DFT results

Within DFT (r2SCAN), thallium tetracyanoborate (TlBC₄N₄) [I4₁/a] is found to have a volume of 18 Å³ per atom. magnesium chloride fluoride (MgClF) [Pnma] was studied in DFT (PBE), where its volume equals 19 Å³ per atom. Within rev-vdW-DF2, CsKO [R-3m] is found to have a volume of 28 Å³ per atom. Within r2SCAN+U+rVV10, Cs₂MnF₅ (cesium manganese fluoride) [P4/mmm] is found to have a volume of 21 Å³ per atom. BeNaAsO₄ [R3̄m] was studied in r2SCAN+rVV10, where its volume equals 13 Å³ per atom. Within DFT (PBE), Lu2MnSe4 [Fd-3m] is found to have a volume of 27 Å³ per atom. Within r2SCAN+rVV10, Pb₄AgO₄Cl [P4/n] is found to have a volume of 21 Å³ per atom. Experiment gives it a volume of 21.02 Å³/atom (diffraction). ZnBiO₂I [Amm2] was studied in r2SCAN+rVV10, where its volume equals 19 Å³ per atom. Within DFT (r2SCAN), inverse spinel magnesium gallate [Imma] is found to have a volume of 10 Å³ per atom. OsBeSi (osmium beryllium silicide) [Pnma] was studied in DFT (r2SCAN), where its volume equals 12 Å³ per atom. Within r2SCAN+D4, LiOH [P4/nmm] is found to have a volume of 9 Å³ per atom. Experimentally, it has a volume of 9.08 Å³/atom (diffraction). Within r2SCAN+rVV10, TaLiOCl₄ [C2/c] is found to have a volume of 21 Å³ per atom. HfNF [I4/mmm] was studied in DFT (r2SCAN), where its volume equals 15 Å³ per atom. Within HSEsol, RbSn₂Cl₅ (rubidium tin chloride) [I4/mcm] is found to have a volume of 28 Å³ per atom. Within DFT (r2SCAN), Li₅GaPb intermetallic [R3m] is found to have a volume of 17 Å³ per atom. Within HSEsol, ordered CsMg₀.₅Hg₀.₅F₃ [Fm3̄m] is found to have a volume of 16 Å³ per atom. Within r2SCAN+rVV10, AlHSe [C2/m] is found to have a volume of 17 Å³ per atom. Within DFT (r2SCAN), ordered HfGe₀.₅Si₀.₅Se [P4/nmm] is found to have a volume of 18 Å³ per atom. CrBiTeO₆ [P3̄1c] was studied in DFT (PBE), where its volume equals 13 Å³ per atom. Within r2SCAN+D4, HgPtO₂ (mercury platinum oxide) [I4₁/a] (non-spin-polarized) is found to have a volume of 14 Å³ per atom. Within DFT (r2SCAN), β-thorium disilicide is found to have a volume of 20 Å³ per atom. Experimentally, it has a volume of 20.38 Å³/atom (diffraction). Within DFT (PBE), GdAu₆Si₂ (gadolinium gold silicide) [I4/mmm] is found to have a volume of 19 Å³ per atom. PtAu3Sn6 [P3m1] was studied in DFT (r2SCAN), where its volume equals 24 Å³ per atom. WNiLaNaO₆ [P2₁] was studied in DFT (r2SCAN), where its volume equals 12 Å³ per atom. Within HSE06+D3, LuBrF₂ [Cmcm] is found to have a volume of 18 Å³ per atom. Within DFT (r2SCAN), Ti₂CrB₆ (titanium chromium boride) [P6/mmm] is found to have a volume of 8 Å³ per atom. CsPdMoF₆ (cesium palladium molybdenum fluoride) [Imma] was studied in r2SCAN+U, where its volume equals 18 Å³ per atom. MgReO₄ (magnesium rhenium oxide) [C2/m] was studied in DFT (r2SCAN), where its volume equals 11 Å³ per atom. Within DFT (r2SCAN), Mn₆Sn₂B (manganese tin boride) [P3̄m1] is found to have a volume of 15 Å³ per atom. monoclinic iron germanide was studied in DFT (PBE), where its volume equals 14 Å³ per atom. In experiments on FeGe (P213), the volume is 12.89 Å³/atom (diffraction). Within r2SCAN+U, BaCo₃Al₂O₇ (barium cobalt aluminum oxide) [Cm] is found to have a volume of 12 Å³ per atom. Within DFT (r2SCAN), ZnPo [F-43m] is found to have a volume of 32 Å³ per atom. Experiment gives it a volume of 31.39 Å³/atom (diffraction).